According to HSE06, Pb2TiVS6 (Pmm2) (-0.8% biaxial strain in the (001) plane) has a maximum site-projected spin moment of 0.955 Bohr magnetons.

According to LDA, hexagonal VTi<sub>3</sub>O<sub>8</sub> (P6<sub>3</sub>mc, #186) has a maximum site-projected spin moment of 0.752 Bohr magnetons.

At the HSE06 level, BiCoO2S (Pmm2) (at 4.5 GPa) shows a maximum site-projected spin moment of 1.768 Bohr magnetons.

As measured, CoLiF4 (P21/c) has an ordered moment of 3.62 μB (for Co, 2 K, neutron powder diffraction). According to PBEsol+U, monoclinic CoLiF<sub>4</sub> (P2<sub>1</sub>/c, #14) (remark: not the ground state) has a maximum site-projected spin moment of 3.303 Bohr magnetons.